We ran the RPA on the bulk modulus (on r2SCAN's orbitals) on SrZn2O3 [Immm] and found that its B0 (RPA) is 132 GPa.

When trigonal CeYPaO6 [P3m1, #156] is calculated with the RPA on the bulk modulus (on r2SCAN's orbitals), the B0 (RPA) is 206 GPa.

In the lab, Ir (Fm-3m) shows a bulk modulus of 341 GPa (fcc, 300 K, neon pressure medium, to 70 GPa, XRD compression). We ran the RPA on the bulk modulus (on r2SCAN's orbitals) on fcc Ir [Fm-3m] and found that its B0 (RPA) is 360 GPa.

We ran the RPA on the bulk modulus (on r2SCAN's orbitals) on rhombohedral Th2AsS [R-3m, #166] and found that its B0 (RPA) is 122 GPa.

Experimentally, TlInTe2 (I4/mcm) has a bulk modulus of 19.4 GPa (tetragonal TlSe-type (B37), powder, high-pressure synchrotron XRD). We ran the RPA on the bulk modulus (on r2SCAN's orbitals) on TlSe-type TlInTe2 and found that its B0 (RPA) is 26 GPa.

We ran the RPA on the bulk modulus (on r2SCAN's orbitals) on tetragonal W5Si [P4/nmm, #129] and found that its B0 (RPA) is 314 GPa.

When rhombohedral Nb4C3N [R-3m, #166] is calculated with the RPA on the bulk modulus (on r2SCAN's orbitals), the B0 (RPA) is 313 GPa.